DFT results

LiCuCl$_{2}$ (11$\bar{2}$0) surface [P3m1, no. 156], 7.8 Å thick film; PBEsol+D3(BJ); electron affinity 2.55 eV
W$_{2}$STe$_{3}$ [P3m1, no. 156], Cl$_{S}$ defect, 1/4 substitution; LDA (remark: doubtful: it includes the strain energy of another functional's geometry); substitution energy 0.98 eV
berndtite (SnS$_{2}$) [P$\bar{3}$m1, no. 164], 2D sheet, 1 ML; PBE+D3; ionization energy 7.09 eV; vs measured: SnS2 (P-3m1): ionisation energy = 6.44 eV (single crystal, 300 K, slight surface contamination, possible band bending, XPS)
Ge$_{3}$Si$_{7}$ [Imm2, no. 44], neutral Si$_{Ge}$ defect (site 1 of 2), periodic cell with 30 atoms; PBEsol; mean outward shift of the defect site's first shell of neighbours -0.039 Å; largest shift of a host atom 0.040 Å
hexagonal ZnSe (10$\bar{1}$0) surface, 13.8 Å thick film; PBEsol; ionization energy 5.65 eV; vs measured: ZnSe (F-43m): ionisation energy = 6.76 eV
diamond cubic Sn (001) surface, 5.0 Å thick hydrogen-passivated film; PET-OMAD-S (machine-learned potential); surface energy relative to the bulk and H2 molecules 0.629 J/m²
AgAl$_{4}$ (100) surface [C2/m, no. 12], 4.1 Å thick film; PBEsol; density of states within about 0.2 eV of the Fermi level 0.407 states/eV per atom
VNbS4 [Cmmm], (010) surface, 4.1 Å film; PBEsol; surface energy 0.74 J/m2
Hf$_{3}$CrN$_{4}$ [P4/mmm, no. 123]; HSE06; net moment 0.40 μB/atom
SnSi$_{5}$ [P3m1, no. 156], As$_{Si}$ defect (site 2 of 5), 1/20 substitution; MACE-MPA-0 (machine-learned potential); substitution energy 0.06 eV
MgAg$_{5}$Cd$_{4}$ [P4/mmm, no. 123]; PBEsol; lattice constant a 3.361 Å; lattice constant c 15.97 Å
NiZnGa$_{4}$ (100) surface [C2/m, no. 12], 10.0 Å thick film; PBEsol; theoretical band gap 0.00 eV
phenacite-type Ge$_{3}$N$_{4}$, neutral Va$_{Ge}$ defect, germanium-rich, 28 atoms/cell; MACE-MPA-0 (machine-learned potential); defect formation energy 8.64 eV
CsNiCl3-type CsCdBr$_{3}$ (10$\bar{1}$0) surface, 6.6 Å thick film; PBE; surface energy 0.08 J/m2
Co$_{4}$Ni$_{2}$PtCu$_{5}$ [Pmm2, no. 25]; EAM (force field); volume 11.5 Å³/atom
In$_{2}$GaAlSb$_{2}$As$_{2}$ [Pmm2, no. 25]; PBE; energy of formation -0.21 eV/atom
anti-NiAs-type NbN; PBE; volume 10.7 Å³/atom; vs measured: volume = 10.55 Å³/atom (diffraction)
diamond-cubic Ge, neutral Va$_{Ge}$ defect, 32-atom supercell, referenced to the pure elements; PBEsol; defect formation energy 2.50 eV; vs measured: Ge (Fd-3m): vacancy formation energy = 192.9 kJ/mol
In [Im-3m], (111) surface, 7.7 Å film; PBEsol; work function 3.91 eV; vs measured: In (tetragonal, In type, I4/mmm): work function = 4.08 eV
cubic V$_{3}$Si, Mn$_{V}$ defect, 1/24 substitution; r2SCAN+rVV10 (remark: doubtful: it includes the strain energy of another functional's geometry); substitution energy -0.04 eV
MgZnSe2 [R-3m], P substituting for Se, 1 in 26; r²SCAN; lattice constant a 3.819 Å; lattice constant c 18.63 Å; mean distance from the doped site to its 6 nearest neighbours 2.572 Å; change in volume per atom -0.294 %
ZrTiSi4 [Pmmn], (010) surface, 5.4 Å film; PBE+rVV10L (remark: doubtful: it includes the strain energy of another functional's geometry); surface energy 1.86 J/m2
PbSeO$_{3}$ (001) surface [P2$_{1}$/m, no. 11], 6.4 Å thick film; PBE; mean distance to the nearest neighbour 1.877 Å; distance between the film's outermost nuclei 4.654 Å; shortest distance between two atoms 1.676 Å
CuSe [F-43m], (110) surface, 5.7 Å film; PBE+D3; work function 5.60 eV